Sn3Ag6In2Sr4Ge5 [Fmm2] by PET-MAD-S 1.6 (machine-learned potential) -> frequency of the lowest Γ-point optical mode (negative values denote imaginary frequencies) 10.45 cm⁻¹
CoRu4WTa2 [C2/m] by PET-OMat-S (machine-learned potential) (remark: without LO-TO splitting) -> highest-frequency Γ mode without LO–TO splitting 230 cm⁻¹
C10H4Cl5NO2S [P-1], -1% uniaxial strain parallel to [001] by BEEF-vdW -> energy difference ΔE with respect to the unstrained lattice 0.066 meV/atom, tension-positive uniaxial stress -0.098 GPa
C26H16O2 [P21/c] by r²SCAN+D3(BJ)-ATM -> atomic volume 9.7 Å3/atom; vs measured: volume 10.26 Å³/atom (296 K, diffraction)
TaCoCu4 [F-43m] by DFT-PBEsol -> frequency of the lowest Γ-point optical mode (negative values denote imaginary frequencies) 80.01 cm⁻¹
Bi2SnHg [Fm-3m], at a pressure of 3 GPa by PET-OMAD-S (machine-learned potential) -> atomic volume 26.0 Å3/atom
GaIrTiCa [F-43m] by PET-OMAD-S (machine-learned potential) -> atomic volume 16.3 Å3/atom
CH2ClI [Pna21], (001) plane strained biaxially by +0.5% by r²SCAN+D3(BJ) -> lattice parameter a 8.046 Å, unit-cell edge length b 4.670 Å, lattice constant c 21.15 Å, density 2.949 g/cc, mean nearest-neighbour distance 1.435 Å, d_min(Cl–first shell) 1.767 Å; vs measured: CH2ClI (Pna21): a = 7.967, b = 4.87, c = 21.351 Å (180 K, diffraction, on the paper's own axes)
Al2In3AsSb4 [C2] by DFT-HSE06 -> onset energy of strong light absorption (abs. coeff. 10/μm) 2.050 eV, reflectance at 589 nm 41.63 %, index of refraction n for 589 nm light 4.553, optical extinction coefficient at a wavelength of 589 nm 0.606, index of refraction n for 193 nm light 0.942, optical extinction coefficient at a wavelength of 193 nm 2.378
VZrHfS6 [Cm], spins antiparallel between neighbouring (010) planes by DFT (LDA) -> electronic density of states near the Fermi level (within about 0.4 eV) 0.483 states/eV per atom, max. atomic spin moment m_s 0.942 Bohr magnetons
AlP [P63/mmc] by DFT (LDA) (remark: without LO-TO splitting) -> highest-frequency Γ mode without LO–TO splitting 469 cm⁻¹
geikielite (TiMgO3), -4.5% uniaxial strain parallel to [0001] by HSE06+BSE -> binding energy of the lowest zero-momentum exciton 0.921 eV, E_opt (first bright exciton) 4.466 eV, n(589 nm) with excitonic effects 2.246; vs measured: unstrained TiMgO3 (geikielite (hexagonal), R-3): refractive index 2.19 (mean index)
Hg2CdMgTe4 [P4mm] by DFT-HSE06 (remark: doubtful: it includes the strain energy of another functional's geometry) -> formation energy from the elements -0.35 eV per atom
Al2Ga2PAs3 [P3m1] by DFT-PBEsol -> atomic volume 22.1 Å3/atom
LaFe4Al8 [I4/mmm], -2.25% biaxial strain in the (001) plane, other dimensions held by AM05 -> electronic density of states near the Fermi level (within about 0.4 eV) 0.630 states/eV per atom, spin polarisation in the vicinity of the Fermi level -28.81 %, max. atomic spin moment m_s 1.414 Bohr magnetons
Y2MgSiSe6 [R-3] by SevenNet-l3i5 (machine-learned potential) -> bulk modulus 51 GPa
Al6GaNAs6 [Cm], in the unit cell of GaAl6NP6 by DFT-PBEsol (remark: doubtful: the gap is so narrow that the bands may be inverted) -> directionally averaged hole effective mass (harmonic mean) 0.345 m_0
Rb4In4As3P [P1], on the lattice of K4In4As3P by r²SCAN+SOC -> directionally averaged hole effective mass (harmonic mean) 1.131 m_0
PdIrSi [P4/nmm] by TPSS -> electronic density of states near the Fermi level (within about 0.2 eV) 0.689 states/eV per atom
Sn2H2Cl4 [P21/c], at a pressure of 2 GPa by r²SCAN+rVV10 -> directionally averaged hole effective mass (harmonic mean) 1.454 m_0
UNaO4 [R-3m], (0001) plane strained biaxially by +2.4% by DFT-PBEsol -> electronic density of states near the Fermi level (within about 0.2 eV) 0.430 states/eV per atom, energy difference ΔE with respect to the unstrained lattice 13.70 meV/atom, average in-plane stress (tensile positive) 6.500 GPa
Au7PtPd [P-31m] by vdW-DF-cx -> calculated VBM–CBM gap 0.00 eV
Al3In3P5Sb [P3m1], (10-10) plane strained biaxially by +3% by DFT-r2SCAN -> calculated VBM–CBM gap 0.00 eV
V8O15 [P-1], +1.5% uniaxial strain parallel to [010] by DFT-PBEsol -> electronic density of states near the Fermi level (within about 0.4 eV) 0.542 states/eV per atom, spin polarisation in the vicinity of the Fermi level 71.56 %, max. atomic spin moment m_s 1.102 Bohr magnetons, energy difference ΔE with respect to the unstrained lattice 2.054 meV/atom, tension-positive uniaxial stress 4.647 GPa